Within MACE-MPA-0 (machine-learned potential), Zn3SSe2 (I-4m2) (-2% uniaxial strain along [001]) is found to have an E(ε) − E(0) of 1.234 meV atom⁻¹ and a uniaxial normal stress (compression negative) of -0.855 GPa.
K5AgSe3 (P-62m) (-0.75% biaxial strain parallel to (0001)) was studied in PBEsol, where its lattice parameter a equals 8.743 Å, its length of lattice vector c equals 4.780 Å, its density equals 2.836 g/cm^3, its average nearest-neighbor distance equals 2.946 Å, its shortest center-to-vertex distance in the Ag coordination polyhedron equals 2.577 Å and its longest center-to-vertex distance in the Ag coordination polyhedron equals 2.577 Å.
Within PET-MAD-S 1.6+D3(BJ) (machine-learned potential), BaSnO3 (Imma) (remark: doubtful) is found to have an average volume per atom of 14.0 Å³ per atom. Experimentally, BaSnO3 (Pm-3m) has a volume of 13.87 Å³/atom (diffraction).
Within PBEsol, TaP (P-6m2) is found to have a density of 11.36 g/cm^3, an average nearest-neighbor distance of 2.519 Å, a lattice parameter a of 3.284 Å, a length of lattice vector c of 3.318 Å and an average Ta-site bond length (6 nearest neighbors) of 2.519 Å. In the lab, TaP (I41md) shows a density of 11.1 g/cm³.
Within PBE, ordered Si0.5Ge0.5C7 (Imm2) (-0.75% biaxial strain parallel to (100)) is found to have an E(ε) − E(0) of 2.172 meV atom⁻¹ and an average in-plane stress (tensile positive) of -6.380 GPa.
Within optB88-vdW, rhombohedral GeSe (remark: without LO-TO splitting) is found to have a highest optical phonon frequency at Γ of 167 cm^-1. As measured, GeSe (gamma, hexagonal layered, P63mc) has a highest zone-centre phonon of 269 cm⁻¹ (Raman spectroscopy).
zincblende CdSe (-1.5% biaxial strain parallel to (111)) was studied in PBEsol0, where its calculated electronic band gap equals 1.78 eV. Measurements on unstrained CdSe (sphalerite, F-43m) find a band gap of 1.7 eV (300 K, direct).
Within SevenNet-0 (machine-learned potential), KB2C6 (Amm2) (uniaxial strain ε = +1% along [010]) is found to have an average volume per atom of 14.1 Å³ per atom.